formula; symmetry; case; experiment; theory; remark; result
Rb2NiTe2; Immm, no. 71; uniaxial strain ε = +1% along [010]; -; PBE0; -; calculated smallest direct gap 2.900 eV
GaAl4As5; R3m; +2.4% uniaxial strain along [0001], other dimensions held; -; DFT (LDA); -; calculated band gap 1.2 eV
MgSiO3; Pbcn, no. 60; ε_biax = -1.2% in the (001) plane; -; rigid-ion Morse (force field); -; "energy relative to the unstrained cell 2.071 meV/atom; mean in-plane stress, positive in tension -2.545 GPa"
β-InI3; -; -; band gap 2.71 eV (powder, diffuse reflectance); HSE06@PBE; -; calculated band gap 3.0 eV
HfWTi2O8; Cmmm, no. 65; -; -; BLYP; doubtful: it includes the strain energy of another functional's geometry; formation energy -3.0 eV/atom
InGa2Sb3; R3, no. 146; -; -; revTPSS; doubtful: it includes the strain energy of another functional's geometry; formation energy -0.1 eV/atom
Hf2ZrSiO8; I-4m2, no. 119; -; -; HSEsol; -; calculated smallest direct gap 5.778 eV
Fe4PtNi3; I4/mmm, no. 139; -; -; EAM (force field); -; bulk modulus 159 GPa
MgPbSSe; P3m1, no. 156; -; -; DFT (r2SCAN); -; mean electron effective mass 0.45 m_e
InN; F-43m, no. 216; -; band gap 0.61 eV (zincblende, direct); PBE0; -; calculated smallest direct gap 0.988 eV
InGaS2; -; sheet, on the lattice of InGaSe2; -; r²SCAN+D3(BJ); -; calculated band gap 1.6 eV
HfTiPtSe6; P3m1, no. 156; -; -; DFT (r2SCAN); doubtful: it includes the strain energy of another functional's geometry; formation energy -1.1 eV/atom
TaTe2; -; two-dimensional (2D) nanosheet; -; DFT-PBE; -; density of states within about 0.2 eV of the Fermi level 1.008 states/eV per atom
Ti3CuAl2; P2/m, no. 10; -; -; PET-OMat-S (machine-learned potential); without LO-TO splitting; highest zone-center phonon frequency 342 cm-1
SnGeO3; Cm, no. 8; -; -; PBEsol+D3(BJ); doubtful: it includes the strain energy of another functional's geometry; formation energy -1.4 eV/atom
W2MoSi6; C222, no. 21; ε_biax = +1.2% in the (100) plane; -; DFT (r2SCAN); -; volume 14 Å³/atom
PdFeZn2; P4/mmm, no. 123; keeping the PdPtZn2 lattice; -; DFT (r2SCAN); -; net magnetic moment 0.7 μB/atom
ScTiN2; Pmmn, no. 59; -; -; PET-MAD-S 1.6 (machine-learned potential); -; formation energy -2.1 eV/atom
BaFe2TiO6; R3, no. 146; uniaxial strain ε = +1% along [0001]; -; HSEsol; -; "calculated smallest direct gap 3.012 eV; largest spin moment on one atom 4.112 μB"
Li4AgBr5; I4/mmm, no. 139; -; -; DFT-PBEsol; -; mean electron effective mass 0.38 m_e
Ge3Si; P3m1, no. 156; ε_biax = -1.2% in the (0001) plane; -; GFN1-xTB (tight binding); without LO-TO splitting; highest zone-center phonon frequency 339 cm-1
β-SnSe; -; ε_biax = -2% in the (010) plane; unstrained SnSe (Fm-3m): volume 27.27 Å³/atom (diffraction); rev-vdW-DF2; -; volume 26 Å³/atom
MnFeNi2; Pmmm; +3.6% shear strain between [010] and [001]; -; DFT-PBEsol; not the ground state; "mean distance to the nearest neighbour 2.442 Å; shortest distance from Fe to its first shell of neighbours 2.442 Å; longest distance from Fe to its first shell of neighbours 2.510 Å"
HfSnSi2O8; Immm; -; -; DFT-PBEsol; -; formation energy -2.6 eV/atom